Calculated properties

With rev-vdW-DF2, we obtain for H3TeCCl3 (P21/c) a calculated band gap Eg of 2.87 eV. With GGA-PBEsol, we obtain for CaCN₂ (#166) ((0001)-plane biaxial strain: -0.5%) a lattice constant c of 14.82 angstrom, a D_calc of 2.341 g/cm³, an avg. NN distance rNN of 1.536 angstrom, a minimum first-shell distance around C of 1.234 angstrom, a maximum first-shell bond length around carbon of 1.234 angstrom and a relative change in the (0001) interplanar spacing of 0.269 %. As measured, unstrained CaCN2 (F5_1 type, R-3m) has a = 3.68, c = 14.88 Å. As measured, unstrained CaCN2 (trigonal, R-3m) has a density of 2.29 g/cm³ (293 K). Calculations on Cd₃BiPAs₂ (#187) with LDA yield an electronic density of states near the Fermi level (within about 0.2 eV) of 0.207 states/eV per atom. Calculations on TiAuAg₂ (#123) with EAM (force field) (remark: without LO-TO splitting) yield a highest-frequency Γ mode without LO–TO splitting of 207 cm-1. With revPBE, we obtain for TiCu (P4/mmm) (remark: doubtful) an electronic density of states near the Fermi level (within about 0.2 eV) of 0.772 states/eV per atom and a spin polarization near EF of -4.49 %. With PBEsol+SOC, we obtain for cubic Li₃Bi (remark: without LO-TO splitting) a highest-frequency Γ mode without LO–TO splitting of 318 cm-1. With revTPSS, we obtain for HfZr₃O₈ (#6) (remark: doubtful) an electron effective mass m* of 1.88 m0. Calculations on cubic AgTaO₃ with GW (G0W0@LDA) yield a calculated band gap Eg of 2.94 eV. Calculations on PbSn (I-4m2) (at 1 GPa) with GGA-PBE yield a (V − V0)/V0 of -2.277 %. With PET-MAD-S 1.6 (machine-learned potential), we obtain for Ga₇P₄As₃ (#146) a B0 of 71 GPa. Calculations on CdCoO3 (P4/mmm) (started as P4/mbm) with LDA+U (remark: doubtful: it includes the strain energy of another functional's geometry) yield a relative energy vs. the P4/mmm polymorph of 0.21 meV/atom. With LDA, we obtain for a sheet of MnFeP₂Se₆ a max. atomic spin moment ms of 4.464 μ_B. Calculations on In₃AlN₄ (#215) with GGA-PBEsol (remark: doubtful: it includes the strain energy of another functional's geometry) yield a formation energy per atom of -0.32 eV atom⁻¹. With GGA-PBE, we obtain for TaSi5C6 (P3m1) a softest optical mode frequency at q = 0 (negative if unstable) of 29.34 cm-1. With GGA-PBEsol, we obtain for breithauptite (NiSb) (-1% [0001] uniaxial strain) a softest optical mode frequency at q = 0 (negative if unstable) of 132.6 cm-1. With HSE06@PBE, we obtain for WMo3S4Se4 (P3m1) a calculated minimum vertical band gap of 1.631 eV. With GGA-PBEsol, we obtain for SnPbS2 (P4/nmm) (on the lattice of SnPbSe2) a calculated minimum vertical band gap of 0.520 eV. With GGA-PBE, we obtain for Fe₂Ni (#139) a magnetization M of 1.88 μB per atom. With GGA-PBEsol, we obtain for Pb2ZrTiO6 (Pmm2) (+1% biaxial strain in the (001) plane) (remark: without LO-TO splitting) a highest-frequency Γ mode without LO–TO splitting of 698 cm-1. With GW (G0W0@PBE), we obtain for zinc-blende MgSe (F-43m) a calculated minimum vertical band gap of 4.059 eV. In experiments on MgSe (F-43m), the band gap is 4.05 eV (zinc blende, 300 K). With LDA, we obtain for beta1-NiZn a volume of 11.1 Å³ per atom. In experiments on it, the volume is 12.19 Å³/atom (diffraction). Calculations on Ga4AlAs5 (R3m) with GFN1-xTB (tight binding) yield a Debye temperature derived from elastic moduli of 285.5 K. Calculations on hexagonal La2O2S (P-3m1) (+2.4% biaxial strain in the (11-20) plane) with GW (G0W0@PBE) yield a calculated band gap Eg of 4.42 eV. With LDA, we obtain for WTe₂ (#160) (remark: doubtful: it includes the strain energy of another functional's geometry) a formation energy per atom of -0.01 eV atom⁻¹. When WTe2 (Pmn21) is measured, the formation enthalpy is -38 kJ/mol, or -0.131 eV/atom (single crystal, 298.15 K, fluorine combustion calorimetry). With GGA-PBEsol, we obtain for Mg₅In₂ (#12) a lattice parameter a of 15.76 angstrom, a length of lattice vector b of 6.151 angstrom, a lattice constant c of 7.347 angstrom, a D_calc of 3.678 g/cm³, an avg. NN distance rNN of 2.944 angstrom and a lattice parameter β (conventional cell) of 117.1 degrees. Calculations on GaAl₂BN₄ (#156) with SCAN yield a calculated band gap Eg of 3.99 eV. With GGA-PBE, we obtain for C₂Si₅ (#74) a formation energy per atom of 0.31 eV atom⁻¹. Calculations on Bi₂O₂ICl (#31) with r2SCAN+D3(BJ) yield a volume of 22.8 Å³ per atom. With GGA-PBEsol, we obtain for Na₂YSe₂F (#65) a lattice parameter a of 7.554 angstrom, a length of lattice vector b of 8.528 angstrom, a lattice constant c of 4.398 angstrom, a D_calc of 3.655 g/cm³ and an avg. NN distance rNN of 2.564 angstrom. With PET-OMAD-S (machine-learned potential), we obtain for W3Mo2Si10 (C2/m) a B0 of 209 GPa. With MACE-MPA-0+D3(BJ) (machine-learned potential), we obtain for In₂GaAlSe₆ (#187) a softest optical mode frequency at q = 0 (negative if unstable) of -75.61 cm-1. With GGA-PBE, we obtain for a sheet of HfTaSe₄ (biaxially strained in plane by +1%) an electron work function of 4.88 eV.